DFT results

Crystal & Space group & System & Theory & Remark & Result & measured \\
\hline
O$_4$PbRhSr & I4mm & - & PBEsol & - & formation energy -1.5 eV/atom & - \\
ordered HgSe$_{0.25}$Te$_{0.75}$ & R3m & - & Stillinger-Weber (force field) & - & elastic constant C44 13.72 GPa; Poisson's ratio (Hill average) 0.346; longitudinal speed of sound in a polycrystal 2.819 km/s; transverse speed of sound in a polycrystal 1.368 km/s; elastic Debye temperature 143.8 K & - \\
As$_2$In$_4$NP & P1 & P1-ordered, unlike-pair fraction 58% & AM05 & - & energy relative to the Cm order with 46% unlike pairs -9.079 meV/atom & - \\
IInMgSe$_2$ & P2/m & - & PBEsol & doubtful & static dielectric constant 20 & - \\
Ge$_6$Si$_5$Sn & C2 & - & PBEsol & - & lattice constant a 12.58 Å; lattice constant b 5.624 Å; lattice constant c 7.971 Å; density 4.314 g/cm³; mean distance to the nearest neighbour 2.412 Å; β of the conventional cell 108.4 ° & - \\
cristobalite-type AsBO$_4$ & - & +3% (110) biaxial strain, out-of-plane dimension fixed & PBEsol & - & energy relative to the unstrained cell 7.727 meV/atom; mean in-plane stress, positive in tension 3.908 GPa & - \\
rock-salt CSi & - & - & PBE+D4 & - & volume 8 Å³/atom & CSi (R3m): volume 10.36 Å³/atom (diffraction) \\
AlO$_3$Y & R3m & - & TPSS & - & electron effective mass 0.48 m_e & - \\